PBE+D3 run on epsilon-InSe, sheet, 2-layer stack finished: calculated minimum direct energy gap = 0.991 eV [observed: InSe (P-6m2): optical gap = 1.9 eV (film, 2 layers, 300 K, photoluminescence)]
r2SCAN+D3(BJ) run on MgSnO2 [Pm], In substituting for Mg (site 2 of 3), 1 in 6 (remark: doubtful) finished: calculated width of the largest electronic gap close to E_F = 0.531 eV